Simulation summary

Compound  Symmetry  Case  measured  Method  Remark  Result
titanium aluminum silicide (Ti4AlSi3)  I4/mmm  Ta_Ti, 25% Ta substitution  -  TPSS  -  density of electronic states g(E) within roughly 0.4 eV on either side of the Fermi level 0.562 states/eV per atom
Nb2Cr2CN  P4mm  -  -  SevenNet-l3i5 (machine-learned potential)  without LO-TO splitting  ω_max(Γ) 670 1/cm
scandium indium copper oxide (Sc2InCu3O6)  C2/m  -  -  LDA+U  -  alloy formation enthalpy from the R-3m parent compounds ScCuO2 and InCuO2 25.04 meV per atom
AgScS2  R3m  (11-20) surface, 7.5 Å film  -  DFT-HSE06  -  electron affinity (EA) 3.50 eV
BiSb3Te6  Pm  nanosheet, number of layers: 1  bulk BiSb3Te6 (alloy, R-3m): band gap 0.17 eV (FTIR absorption edge)  PBEsol+D3  -  calculated energy band gap 0.84 eV
bcc iron(111) surface  -  thickness t = 5.6 Å  Fe (Im-3m): mean surface energy 1.95 J/m²  optB88-vdW  doubtful: it includes the strain energy of another functional's geometry  γ_surf 3.21 J/m^2
titanium platinum nickel silicide (Ti4Pt3NiSi8)  Pm  V_Si^{0} (next to 4 Pt and 2 Ti), 32-atom supercell  -  DFT-r2SCAN  -  density of electronic states g(E) within roughly 0.4 eV on either side of the Fermi level 0.555 states/eV per atom
CaGe2  P-3m1  (11-20) surface, 6.1 Å film  -  DFT-PBE  -  E_vac − EF 3.95 eV
YHg intermetallic  Pm-3m  V_Hg^{0}, 32-atom supercell  -  DFT-PBEsol  -  density of electronic states g(E) within roughly 0.4 eV on either side of the Fermi level 1.011 states/eV per atom
vanadium chromium arsenide (VCrAs2)  Pmc2_1  P_As (next to 2 As, 2 Cr and 4 V), 25% P substitution  -  DFT-r2SCAN  doubtful: the average over energy may be far from the value at the Fermi level itself, and can even change the other way  density of electronic states g(E) within roughly 0.4 eV on either side of the Fermi level 0.728 states/eV per atom
Ge6S2SeTe3  P1  Ge_S^{0} (site 1 of 2), 24-atom cell, μi = μi(pure element)  -  DFT-PBEsol  -  formation energy 1.37 eV
NbWS3Se  C2/m  nanosheet, number of layers: 1  -  PBE+D3(BJ)  -  cleaving energy 0.57 J/m^2